Calculated properties

Crystal & Space group & System & Method & Remark & Result & experiment \\
\hline
Mo$_2$Si$_6$W & C222 & uniaxial strain ∥ [010]: -1.5% & PET-OMAD-S (machine-learned potential) & - & volume 13 Å³ per atom & - \\
Fe$_2$PdPt & Pmmm & - & RPBE & - & energy of formation -0.2 eV per atom & - \\
Ti8C5 & R-3m & +0.75% uniaxial strain along [0001] & PBE & - & volume 12 Å³ per atom & - \\
HI$_2$K$_3$ & P4/mmm & - & PBE+D3(BJ) & - & volume 42 Å³ per atom & - \\
AuAg9InSn & P4mm & +2% uniaxial strain along [001] & PBE+D3(BJ)+SOC & - & density of states within about 0.4 eV of the Fermi level 0.298 states/eV per atom & - \\
CuSe & P4/nmm & +1.6% uniaxial strain along [110] & PBE+D3(BJ) & without LO-TO splitting & top optical phonon 237 cm⁻¹ & unstrained CuSe (hexagonal CuSe, P63/mmc): highest zone-centre phonon 262 cm⁻¹ (powder, micro-Raman spectroscopy) \\
ordered Ta$_{0.375}$Nb$_{0.625}$N & P3m1 & (0001) biaxial strain, ε = -1.5% & r2SCAN & - & volume 11 Å³ per atom & - \\
B$_2$GaN$_7$Sc$_4$ & Cm & at the lattice parameters of Sc$_4$InB$_2$N$_7$ & PBE & doubtful & hole mass (harmonic mean over directions) 0.725 m_e & - \\
Ba$_2$LaO$_6$Ru & C2/m & - & PBEsol & - & volume 15 Å³ per atom & Ba2LaO6Ru (P-1): volume 15.59 Å³/atom (diffraction) \\
AsIW & Pm & (001) biaxial strain, ε = -3% & r2SCAN+D3(BJ) & - & density of states within about 0.4 eV of the Fermi level 0.460 states/eV per atom; energy relative to the unstrained cell 25.22 meV/atom; mean in-plane stress, positive in tension -5.761 GPa & - \\
FeNi$_6$Pt & P4/mmm & - & optB88-vdW & - & energy of formation -0.1 eV per atom & - \\
ordered As$_2$Se$_{0.5}$S$_{0.5}$ & P-3m1 & - & vdW-DF & - & volume 25 Å³ per atom & - \\